Calculated properties

r²SCAN gives tetragonal CsRb2TaO8 (I-42m, No. 121) a bulk modulus of 33 GPa.
GGA-PBE predicts that cubic ordered Zn0.75Cd0.25S (P-43m, No. 215) has a bulk modulus of 65 GPa.
r²SCAN gives cubic WGe (P2_13, No. 198) a lattice constant a of 4.971 Å.
r²SCAN predicts that C_B in cubic perovskite ScRh3B (C doping level: 12.5%) has a lattice constant a of 4.093 Å, a mean distance from the doped site to its 6 nearest neighbours of 2.022 Å and a change in volume per atom of -0.212 %.
GGA-PBEsol predicts that the (11-20) trigonal FeCoNi surface (P3m1, No. 156) (4.9 Å slab) has a net moment of 1.7 μB per atom.
PET-MAD-S 1.6 (machine-learned potential) gives the (11-20) trigonal ordered In0.5Ga0.5Sb surface (P3m1, No. 156) (8.9 Å slab) a surface energy of 0.4 J/m².
As measured, bulk GeS (Pnma) has a smallest direct gap of 1.7 eV (single crystal, 20 K, photoreflectance). HSE06@PBE predicts that a sheet of orthorhombic GeS (Pnma) (3 layers) has a computed smallest direct gap of 2.031 eV.
MACE-MPA-0+D3(BJ) (machine-learned potential) gives PbCdTe2 (R3m) (remark: doubtful: it relaxed to a cell whose proportions differ from the given one's by over 8%) an energy of formation of -0.1 eV per atom.
r²SCAN gives cubic ordered Al0.25Ga0.75As (Pm-3m, No. 221) a density of states within about 0.4 eV of the Fermi level of 0.467 states/eV per atom.
GGA-PBE predicts that the (110) orthorhombic FePd3 surface (Pmmm, No. 47) (6.7 Å slab) has a surface energy of 1.4 J/m².
r²SCAN gives the (001) surface of LaNbO4 (I41/a) (11.7 Å film) a mean distance to the nearest neighbour of 1.957 Å, a distance between the film's outermost nuclei of 10.46 Å and a shortest distance between two atoms of 1.823 Å.
GGA-PBEsol predicts that K substituting for Ba in trigonal BaSi2 (P-3m1) (1 in 9) has a substitution energy of 1.5 eV.
GGA-PBE predicts that cubic K2RbBi (Fm-3m, No. 225) has a volume of 43 Å³ per atom.
GGA-PBE gives the (11-20) 2H-silver cobalt oxide surface (5.8 Å slab) a mean distance to the nearest neighbour of 1.915 Å, a distance between the film's outermost nuclei of 4.261 Å and a shortest distance between two atoms of 1.828 Å.
SevenNet-l3i5 (machine-learned potential) predicts that Se_Te^{×} (site 2 of 3) in trigonal ordered VSe0.5Te1.5 (P3m1, No. 156) (vs. pure elements, 24 atoms/cell) (remark: doubtful: it includes the strain energy of another functional's geometry) has a defect formation energy of -0.7 eV.
HSE06@PBE predicts that V_O^{×} (site 2 of 4) in monoclinic ordered Hf0.5Zr0.5O2 (Pc, No. 7) (24-atom supercell) has a computed widest gap near the Fermi level of 3.069 eV and a computed gap between filled and empty levels of 2.150 eV.
GGA-PBE predicts that the (100) tetragonal Ni2MnGa surface (I4/mmm, No. 139) (7.6 Å slab) has a density of states within about 0.2 eV of the Fermi level of 0.725 states/eV per atom, a spin polarisation near the Fermi level of -13.00 % and a largest spin moment on one atom of 3.775 μB.
r²SCAN predicts that Th3Rh3AlGa2 (Amm2) has a density of states within about 0.4 eV of the Fermi level of 0.604 states/eV per atom and an energy of mixing from ThRhAl and ThRhGa in the P-62m structure of -3.281 meV/atom.
AM05 predicts that rhombohedral Li2NbBiO6 (R-3, No. 148) has a hole mass (harmonic mean over directions) of 2.228 m_e.
revTPSS gives triclinic InGa3P3As (P1, No. 1) a hole mass (harmonic mean over directions) of 0.171 m_e.
GGA-PBE gives Sn_Sb (site 3 of 4) in a sheet of Sb4S3SeTe2 (1-in-16 replacement) (remark: doubtful) a net spin moment of the cell of 0.906 μB.
r²SCAN+rVV10 gives Ta_Nb in trigonal NbW2CN2 (P3m1, No. 156) (1-in-4 replacement) (remark: doubtful: it includes the strain energy of another functional's geometry) a substitution energy of -0.1 eV.
r²SCAN predicts that monoclinic TiGeSi (C2/c, No. 15) has a volume of 15 Å³ per atom.
r²SCAN gives the (010) orthorhombic PdNiSi2 surface (Pmn2_1, No. 31) (5.4 Å slab) (remark: doubtful: it includes the strain energy of another functional's geometry) a surface energy of 1.8 J/m².
GGA-PBEsol gives V_Ti^{×} (site 2 of 4) in monoclinic Ti7NbN8 (C2/m, No. 12) (32-atom supercell) a density of states within about 0.4 eV of the Fermi level of 0.378 states/eV per atom.
MACE-MPA-0 (machine-learned potential) gives tetragonal PtNiGeSi (P4mm, No. 99) a lowest optical phonon at the zone centre (negative if imaginary) of 64.54 cm⁻¹.
DFT-LDA gives a nanosheet of rhombohedral InGaSSe (R3m, No. 160) (3 layers thick) (remark: doubtful) an ionization potential of 6.2 eV.
HSE06@PBE gives rhombohedral ordered AlP0.5As0.5 (R3m, No. 160) a computed smallest direct gap of 3.000 eV.
GGA-PBE gives Bi substituting for Nb in delta′-NbN (P63/mmc) (1 in 18) a lattice constant a of 3.010 Å, a lattice constant c of 5.615 Å, a mean distance from the doped site to its 6 nearest neighbours of 2.426 Å and a change in volume per atom of 2.660 %.
Measurements on SnS2 (P-3m1) find a band gap of 2.2 eV (n-type). vdW-DF-cx predicts that 2H-tin disulfide (P-3m1, No. 164) has a computed band gap of 1.1 eV.
DFT-LDA gives O_N in θ-tantalum nitride (O doping level: 25%) a density of states within about 0.4 eV of the Fermi level of 0.332 states/eV per atom.
PET-OMat-S+D3(BJ) (machine-learned potential) gives Se_Bi^{×} (next to 3 Bi and 3 Se) in laitakarite (Bi4Se3) (R-3m, No. 166) (supercell size: 28 atoms, chemical potential limit: Se-rich) a defect formation energy of -0.9 eV.